| Crystal | Space group | Case | Theory | Remark | Result | measured |
|---|---|---|---|---|---|---|
| Ag1 S2 Sb1 | C2/c | - | r2SCAN+rVV10 | - | density 5.35 g/cm³; cohesive energy 3.28 eV per atom | Ag1 S2 Sb1 (miargyrite, C2/c): density = 5.25 g/cm³ |
| Li1 Na5 O3 | Cm | - | GGA-PBE | - | average volume per atom 14 Å³ per atom | - |
| Cs2ScVF6 | I4/mmm | - | r2SCAN+U | - | density 4.18 g/cm³; energy relative to competing phases 177 meV per atom | - |
| Ba2Mn3CoAs4 | P42/nnm | - | r²SCAN | - | magnetization M 0.0 μB per atom | - |
| Na2 O4 W1 | Fd-3m | - | HSE06 | - | calculated direct gap E$_g$^dir 6.71 eV; calculated band gap including spin-orbit coupling 6.70 eV; density 5.10 g/cm³; energy relative to competing phases -80 meV per atom | - |
| Co1 Fe1 K2 O4 | I-4 | double counting: following, kelvin: 600 | PBEsol+DMFT at 600 K | - | magnetic-ion contribution to the states at the poorer edge of that gap 49 % | - |
| Ba1 F1 O2 Ti1 | P4/mmm | - | GGA-PBE | - | density 5.68 g/cm³; energy relative to competing phases 169 meV per atom; cohesive energy 5.97 eV per atom; total DOS at the Fermi energy 0.23 per eV per atom | - |
| CdI2 | P-3m1 | - | GGA-PBE | - | average volume per atom 42 Å³ per atom | CdI2 (P3m1): volume = 35.47 Å³/atom (diffraction) |
| C3 N3 Rh1 Sr3 | P6$_3$/m | - | HSE06 | - | calculated direct gap E$_g$^dir 1.81 eV | - |
| Ag3 Se8 Sn2 Y3 | R-3m | - | r2SCAN+rVV10 | - | density 6.17 g/cm³; energy relative to competing phases 45 meV per atom; cohesive energy 4.34 eV per atom | - |
| NaMgH3 | Pnma | - | r²SCAN | - | density 1.52 g/cm³; energy relative to competing phases -16 meV per atom; cohesive energy 2.26 eV per atom | - |
| Ca2Pt4CuSn | I4/mmm | no spin | r²SCAN | - | E$_f$ -0.6 eV per atom | - |
| Ac1 Cl4 Cu1 | I4$_1$/a | - | r2SCAN+rVV10 | - | density 4.74 g/cm³; energy relative to competing phases 52 meV per atom; cohesive energy 4.34 eV per atom | - |
| Bi1 Li1 O2 | C2/c | - | r²SCAN | - | E$_f$ -1.6 eV per atom | - |
| Cs2KP | P63/mmc | - | DD-RSH-CAM with spin-orbit coupling | - | calculated electronic band gap 1.1 eV | - |
| Al1 Ge1 Sc1 Ti2 | P4/nmm | - | GGA-PBE | - | average volume per atom 18 Å³ per atom | - |
| ordered Np$_2$Se$_{3.5}$S$_{1.5}$ | Pm | - | r2SCAN+rVV10 | - | largest site-resolved magnetic moment 3.51 μ_B; μ_0M_s 0.52 T; abs((N_↑ − N_↓)/(N_↑ + N_↓)) at E$_F$ 82 %; FM stabilisation energy against the most favourable competing order 9 meV per magnetic atom | - |
| Rb3Mn2As2Cl | I4mm | - | r2SCAN+rVV10 | - | density 3.82 g/cm³; cohesive energy 3.13 eV per atom | - |
| H13 Ti2 V4 | Amm2 | - | r²SCAN | - | density 4.26 g/cm³; cohesive energy 3.39 eV per atom; total DOS at the Fermi energy 0.292 per eV per atom | - |
| Al1 F4 K1 | P4/mbm | - | G0W0 with the Bethe-Salpeter equation (from r2SCAN) | - | calculated optical energy gap from BSE on top of G0W0 10.76 eV; lowest zero-momentum exciton energy E$_X$ (G0W0/BSE) 10.79 eV; calculated electron–hole binding energy counted in the optical gap E$_{opt}$ 1.67 eV | - |
| B12 Co1 V5 | P6/mmm | - | r²SCAN | - | magnetization M 0.1 μB per atom | - |
| elpasolite-type K$_2$LiFeF$_6$ | - | - | r2SCAN+U | - | largest site-resolved magnetic moment 4.08 μ_B; μ_0M_s 0.00 T; FM stabilisation energy against the most favourable competing order -1 meV per magnetic atom | - |
| Au1 Be1 Rb1 S2 | Cmme | - | HSEsol | - | average volume per atom 23 Å³ per atom | - |
| Rh5Be4Ge | P4/nmm | - | r²SCAN | - | E$_f$ -0.7 eV per atom | - |
| Au2 Mn1 | I4/mmm | - | r²SCAN | - | calculated electronic band gap 0.0 eV | - |
| C1 Cr1 Mo1 N1 | R3m | - | r²SCAN | - | largest site-resolved magnetic moment 2.17 μ_B; μ_0M_s 0.00 T; abs((N_↑ − N_↓)/(N_↑ + N_↓)) at E$_F$ 0.0 %; FM stabilisation energy against the most favourable competing order -85 meV per magnetic atom | - |
| Pt2SnSi | P212121 | - | r²SCAN | - | E$_f$ -0.6 eV per atom | - |
| CeB6 | Pm-3m | no spin | r²SCAN | - | bulk modulus B$_0$ 181 GPa | CeB6 (simple cubic hexaboride, Pm-3m): bulk modulus = 168 GPa (300 K, ultrasound) |
| Cs1 Te4 Tl1 Y2 | R-3m | - | HSE06 | - | calculated electronic band gap 1.5 eV | - |
| Co1 F8 Ti1 | Imm2 | - | r2SCAN+U | the magnetic order is undecided | largest site-resolved magnetic moment 0.77 μ_B; μ_0M_s 0.10 T; FM stabilisation energy against the most favourable competing order 0.0 meV per magnetic atom | - |
| Be1 F4 Ge1 | P2$_1$/m | - | r2SCAN+rVV10 | - | average volume per atom 13 Å³ per atom | - |
| tetragonal double perovskite Ba$_2$HoTaO$_6$ | - | - | r²SCAN | - | density 7.94 g/cm³; energy relative to competing phases -89 meV per atom | - |